Simulation summary

lead titanate [Pm-3m] (same cell size and shape as PbHfO3) was studied in PBE, where its min. optical phonon freq. at Γ (imag. as negative) equals -349.9 cm^-1, its average ε∞ equals 9.012, its mean long-wavelength refractive index equals 3.002 and its refractive index difference ne − no equals 0.000. Experiment gives unstrained PbTiO3 (P4mm) an electronic permittivity of 7 (300 K) and a refractive index of 2.668 (ceramic, at 633 nm, 300 K, ellipsometry).
matlockite-type BaFCl (same cell size and shape as BaFBr) was studied in optB88-vdW, where its min. optical phonon freq. at Γ (imag. as negative) equals 75.93 cm^-1.
Within PBE, rock salt zirconium nitride [Fm-3m] (biaxial ε∥ = +1.5%, (001) plane) is found to have a min. optical phonon freq. at Γ (imag. as negative) of 436.4 cm^-1.
Ni3PdSiGe3 [Pm] was studied in MACE-MPA-0 (machine-learned potential), where its min. optical phonon freq. at Γ (imag. as negative) equals 99.16 cm^-1.
Within PBE, CdHF [F-43m] (remark: doubtful) is found to have a min. optical phonon freq. at Γ (imag. as negative) of 193.9 cm^-1.
Ti4Co7Si6 [Im-3m] was studied in MACE-MPA-0 (machine-learned potential), where its min. optical phonon freq. at Γ (imag. as negative) equals 112.0 cm^-1.
A sheet of C (+3% uniaxial strain along a shortest lattice vector, other dimensions held) was studied in LDA, where its min. optical phonon freq. at Γ (imag. as negative) equals 895.3 cm^-1.
the gold lithium selenide AuLiSe [P4/mmm] was studied in PBEsol, where its min. optical phonon freq. at Γ (imag. as negative) equals -85.65 cm^-1.
Within PBE, TiZnCO [R3m] (biaxial ε∥ = +1%, (10-10) plane) is found to have a min. optical phonon freq. at Γ (imag. as negative) of 134.0 cm^-1.
Ge3Si8C [Cm] was studied in PET-OMAD-S (machine-learned potential), where its min. optical phonon freq. at Γ (imag. as negative) equals 62.33 cm^-1.
Within PBE, the W-Ni compound WNi [P4/mmm] (biaxial ε∥ = -1.2%, (001) plane) is found to have a min. optical phonon freq. at Γ (imag. as negative) of 180.5 cm^-1.
Ca2ZrTiO6 [P4/mmm] was studied in PBEsol, where its min. optical phonon freq. at Γ (imag. as negative) equals -239.8 cm^-1.
the scandium indium nitride Sc4In3N7 [C2/m] was studied in PET-OMat-S (machine-learned potential), where its min. optical phonon freq. at Γ (imag. as negative) equals 109.6 cm^-1.
the platinum nickel germanide PtNi3Ge4 [Pmc21] was studied in SevenNet-0 (machine-learned potential), where its min. optical phonon freq. at Γ (imag. as negative) equals 46.65 cm^-1.
Within r2SCAN, NaLi3H8N4 [C2] (at 4.5 GPa) is found to have a min. optical phonon freq. at Γ (imag. as negative) of 95.59 cm^-1.
Within PBE, O3-NaCoO2 [R-3m] is found to have a min. optical phonon freq. at Γ (imag. as negative) of 187.0 cm^-1.
the Ru-Ir-Co compound Ru2IrCo [P3m1] was studied in MACE-MPA-0 (machine-learned potential), where its min. optical phonon freq. at Γ (imag. as negative) equals 38.66 cm^-1.
the Ti-Mo-Ru compound TiMoRu2 [P4/mmm] was studied in r2SCAN, where its min. optical phonon freq. at Γ (imag. as negative) equals 132.4 cm^-1.
Within PET-MAD-S 1.6+D3(BJ) (machine-learned potential), AlBN2 [P-6m2] is found to have a min. optical phonon freq. at Γ (imag. as negative) of -157.3 cm^-1.
Within PET-OMat-S (machine-learned potential), Al4Sb3As [P-43m] is found to have a min. optical phonon freq. at Γ (imag. as negative) of 66.83 cm^-1.
antifluorite potassium oxide [Fm-3m] (-0.8% strain applied along the [111] axis) was studied in PET-OMAD-S (machine-learned potential), where its min. optical phonon freq. at Γ (imag. as negative) equals 153.8 cm^-1.
Within LDA, the cesium lead tin iodide Cs2PbSnI6 [Pmc21] is found to have a min. optical phonon freq. at Γ (imag. as negative) of 20.04 cm^-1.
Within PET-MAD-S 1.6 (machine-learned potential), Al3P2As [P3m1] is found to have a min. optical phonon freq. at Γ (imag. as negative) of 80.15 cm^-1.
Within r2SCAN, the indium gallium arsenide InGa2As3 [P3m1] (biaxial ε∥ = +1.6%, (10-10) plane) is found to have a min. optical phonon freq. at Γ (imag. as negative) of 47.42 cm^-1.
Within PET-OMat-S (machine-learned potential), the Fe-Pt-Pd-Ni compound Fe2PtPd2Ni3 [Pmm2] is found to have a min. optical phonon freq. at Γ (imag. as negative) of 105.4 cm^-1.
Within PET-MAD-S 1.6 (machine-learned potential), SnMg2PCl3 [P4/mmm] is found to have a min. optical phonon freq. at Γ (imag. as negative) of 49.59 cm^-1.
the silver tantalum sulfide AgTaS3 [R3c] was studied in MACE-MPA-0 (machine-learned potential), where its min. optical phonon freq. at Γ (imag. as negative) equals 30.85 cm^-1.
the magnesium zinc oxide MgZnO2 [P3m1] (-2.25% biaxial strain parallel to (0001), zero out-of-plane strain) was studied in PBEsol, where its min. optical phonon freq. at Γ (imag. as negative) equals 119.9 cm^-1, its average ε∞ equals 3.727 and its mean long-wavelength refractive index equals 1.931.
Ru2BiAsO6 [R3] was studied in MACE-MPA-0 (machine-learned potential) (remark: doubtful: it relaxed to a cell whose proportions differ from the given one's by over 8%), where its min. optical phonon freq. at Γ (imag. as negative) equals 97.20 cm^-1.
the titanium manganese oxide TiMnO4 [Cmmm] was studied in SevenNet-0 (machine-learned potential), where its min. optical phonon freq. at Γ (imag. as negative) equals 104.3 cm^-1.
Within PET-MAD-S 1.6+D3(BJ) (machine-learned potential), the indium aluminum arsenide In4AlAs5 [R3m] is found to have a min. optical phonon freq. at Γ (imag. as negative) of 32.14 cm^-1.
Within r2SCAN, Zr3GeO8 [P4/mmm] is found to have a min. optical phonon freq. at Γ (imag. as negative) of -360.9 cm^-1.